Within PET-OMat-S (machine-learned potential), FeMn2PtNi4 (space group Pmmm) (remark: not the ground state) is found to have a bulk modulus of 125 GPa.

Within MACE-MPA-0 (machine-learned potential), NiAs-type niobium monosulfide (under uniaxial strain of -2.25% in the [11-20] direction, other dimensions fixed) is found to have an energy relative to the unstrained structure of 7.571 meV/atom and an axial stress under uniaxial loading (tensile positive) of -7.091 GPa.

Within DFT-HSE06, half-Heusler HfPtPb is found to have a cell volume per atom of 22 Å³/atom.

SnPtS4 (space group P3m1) was studied in PET-OMAD-S+D3(BJ) (machine-learned potential) (remark: doubtful: it relaxed to a cell whose proportions differ from the given one's by over 8%), where its cell volume per atom equals 19 Å³/atom.

Within DFT-HSE06, La4PtSeS2 (space group Imma) (Imma site ordering, fraction of unlike pairs = 46%) (remark: doubtful: it includes the strain energy of another functional's geometry) is found to have an energy relative to the P2/m ordering of 0.527 meV/atom.

Within SCAN+rVV10, Mg4HgPbSe4Te2 (space group Cm) is found to have an effective mass of electrons of 0.25 m_e.

W6Mo3Cr3C7N5 (space group P1) (+0.5% isotropic strain within the (001) plane) was studied in MACE-MPA-0 (machine-learned potential), where its cell volume per atom equals 10 Å³/atom.

Eu2BiSb2 (space group Immm) (ε_[010] = +2%, uniaxial) was studied in DFT-PBEsol, where its cell volume per atom equals 30 Å³/atom.

Ag3NbSeTe3 (space group R3m) was studied in vdW-DF3-opt2, where its harmonic mean of the directional hole effective masses equals 0.401 m_e.

Within DFT-HSE06, NaNi2Ga (space group P6_3/mmc) is found to have a cell volume per atom of 18 Å³/atom.

In the lab, PdF2 (phase not stated) shows a formation enthalpy of -112 kcal/mol (298 K). Within RPA@r2SCAN, palladium(II) fluoride (PdF2) (space group Fm-3m) is found to have a formation energy of -0.9 eV/atom.

Experiment gives unstrained Bi2Se2Te (alloy, R-3m) a band gap of 0.25 eV (ARPES at 10-80 K). Within HSE06+D3, tetradymite-type Bi2Se2Te (+1.5% isotropic strain within the (11-20) plane) is found to have a calculated energy band gap of 1.4 eV.